Calculated properties

RhGaF6 (space group R-3, no. 148), (10-11) surface plane, half a plane of Ga termination above F, from the bulk band edges by HSE06 → electron affinity 4.28 eV
AsS2 (space group P21, no. 4), (11-1) surface plane, S termination above AsS and 2 S, from the bulk band edges by HSE06 → electron affinity 4.01 eV
AlIn2As3 (space group I-4m2, no. 119), (001) surface plane, half a plane of In termination above As and In, from the bulk band edges by r2SCAN+rVV10 → electron affinity 3.91 eV
CaMn2O4 (space group Pbcm), (010) surface, ending in half a plane of O over O, from the bulk band edges by r2SCAN+U → electron affinity 3.78 eV
PbP7 (space group P21/c, no. 14), (100) surface plane, P termination above P and Pb, from the bulk band edges by HSE06 → electron affinity 4.26 eV
MnSeO4·5H2O (space group P-1, no. 2), (011) surface plane, O (out of OH) termination above half a plane of H, H (out of OH) and H, from the bulk band edges by HSE06 → electron affinity 2.79 eV
ZrY3O6 (space group R-3, no. 148), (01-12) surface plane, YO2 termination above Y, from the bulk band edges by r2SCAN → electron affinity 3.19 eV
anti-Ruddlesden–Popper Ca4As2O (space group I4/mmm, no. 139), (001) surface plane, Ca termination above As, from the bulk band edges by r2SCAN → electron affinity 2.16 eV
TaInSr2O6 (space group C2/m, no. 12), (11-1) surface plane, O termination above InTaO2, from the bulk band edges by r2SCAN → electron affinity 1.53 eV
pyrite-type SiN2, (210) surface plane, half a plane of N termination above half a plane of Si, half a plane of N, half a plane of N, half a plane of Si, half a plane of N and N, from the bulk band edges by HSE06 → electron affinity 0.37 eV
manganese(II) hexafluorotitanate (space group Fm-3m, no. 225), (110) surface plane, 2 F termination above MnTiF2, from the bulk band edges by HSE06 → electron affinity 4.45 eV
pyrochlore lanthanum hafnium oxide (space group Fd-3m, no. 227), (110) surface plane, half a plane of LaHf termination above 2 O, from the bulk band edges by r2SCAN → electron affinity -0.43 eV
CsVO5Se (space group P21, no. 4), (100) surface plane, O termination above O and Se, from the bulk band edges by HSE06 → electron affinity 3.07 eV
CuAuGa2O4 (space group P-6m2), (10-12) surface, ending in half a plane of O over AuO, from the bulk band edges by HSE06 → electron affinity 4.73 eV
ilmenite-type manganese metagermanate, (01-12) surface plane, O termination above O and Mn, from the bulk band edges by HSE06 → electron affinity 2.84 eV
InCdAsS (space group R3m, no. 160), (01-18) surface plane, InCdAsS termination above InCdAsS, from the bulk band edges by HSE06 → electron affinity 4.70 eV
BaMn2As2 (space group I4/mmm), (101) surface, ending in half a plane of Ba over Mn, from the bulk band edges by r2SCAN → electron affinity 1.86 eV
MoNbO4 (space group Cmmm, no. 65), (010) surface plane, O termination above NbMoO2, from the bulk band edges by HSE06 → electron affinity 4.35 eV
AgTiO5As (space group C2/c, no. 15), (11-1) surface plane, O termination above Ti, from the bulk band edges by HSE06 → electron affinity 4.00 eV
β-SrCN2 (space group R-3m), (11-20) surface, ending in SrCN2 over SrCN2, from the bulk band edges by r2SCAN → electron affinity 0.85 eV
BaY2CuO5 (space group Pnma), (100) surface, ending in YO2 over BaO, from the bulk band edges by r2SCAN → electron affinity 2.39 eV
rubidium tetrafluoroaluminate (space group P4/mbm, no. 127), (001) surface plane, half a plane of Rb termination above F, from the bulk band edges by HSE06 → electron affinity -2.15 eV
orthorhombic BaSi2 (space group Pnma), (001) surface, ending in Ba over 2 Si, from the bulk band edges by r2SCAN → electron affinity 2.03 eV [experiment: BaSi2 (Pnma): electron affinity 3.2 eV (film)]
MgCu2SiTe3S (space group Cm, no. 8), (11-1) surface plane, half a plane of Mg termination above Te, from the bulk band edges by HSE06 → electron affinity 3.53 eV
Cs3NaPb4 (space group Cmcm), (010) surface, ending in Cs over 2 Pb, from the bulk band edges by HSE06 → electron affinity 1.32 eV
Cu2C3N3H5I2 (space group P-1, no. 2), (-111) surface plane, HI termination above H, from the bulk band edges by r2SCAN+rVV10 → electron affinity 2.75 eV
Cr2NiSe4 (space group C2/m, no. 12), (20-1) surface plane, Se termination above Cr, from the bulk band edges by r2SCAN → electron affinity 5.09 eV
BZO (space group I4/mcm, no. 140), (110) surface plane, BaO termination above ZrO2, from the bulk band edges by r2SCAN → electron affinity 0.25 eV
Mg3TeSe2 (space group Cc, no. 9), (101) surface plane, Mg termination above MgTeSe2, from the bulk band edges by HSE06 → electron affinity 3.24 eV
β-Cu2V2O7 (space group C2/c), (001) surface, ending in Cu over O, from the bulk band edges by HSE06 → electron affinity 4.50 eV
Pd2BaSe4 (space group P21/m, no. 11), (201) surface plane, Se (out of BaPdSe) termination above 3 Se, BaPd (out of BaPdSe) and 2 Pd, from the bulk band edges by HSE06 → electron affinity 4.23 eV
Pr3AsS5Cl2 (space group Cc), (010) surface, ending in 2 Cl over 3 Pr, As and 2 S, from the bulk band edges by HSE06 (remark: 4f levels left out) → electron affinity 3.04 eV